{"compound": "FeCo2Si", "space_group": "Fm-3m", "method": "HISS", "DOS within ~0.4 eV of EF [states/eV per atom]": 0.107, "spin polarization ratio near the Fermi energy [%]": 99.33, "maximum spin magnetic moment on a single atom [μB]": 3.373, "expt.": "ordered moment 2.6 μB (L2_1 full Heusler, for Fe, 300 K, XMCD at L2)"}
{"compound": "Ti6Pb2O", "space_group": "P-3m1", "method": "DFT (PBEsol)", "formation energy per atom [eV per atom]": -0.76}
{"compound": "GdKTe2", "space_group": "R-3m", "system": "(11-20) facet, t_film = 8.9 Å", "method": "hybrid DFT (HSE06)", "net spin moment [μB per atom]": 1.75}
{"compound": "ordered RuSi0.5Ge0.5", "space_group": "P2_1", "method": "DFT (r2SCAN)", "ΔE_mix vs. P213 RuSi and P213 RuGe [meV/atom]": 14.67}
{"compound": "Ga2CuPtY", "space_group": "P4/nmm", "system": "Al_Pt center, substitution level 1/6", "method": "hybrid DFT (HSE06)", "remark": "doubtful: it includes the strain energy of another functional's geometry", "ΔE_sub [eV]": 1.59}
{"compound": "Pt2Sn3", "space_group": "R-3c", "system": "Pb substituting for Sn, 1 in 18", "method": "rev-vdW-DF2", "remark": "doubtful: it includes the strain energy of another functional's geometry", "ΔE_sub [eV]": 0.48}
{"compound": "InPd4Sr2As3", "space_group": "C222", "system": "Na_Sr center, substitution level 1/6", "method": "hybrid DFT (HSE06)", "ΔE_sub [eV]": 1.88}
{"compound": "ordered CdS0.2Te0.8", "space_group": "R3m", "system": "(11-20) facet, t_film = 9.0 Å", "method": "DFT (r2SCAN)", "average nearest-neighbour interatomic distance [Å]": 2.705, "height difference between the highest and lowest nuclei in the film [Å]": 7.544, "shortest interatomic distance d_min [Å]": 2.484}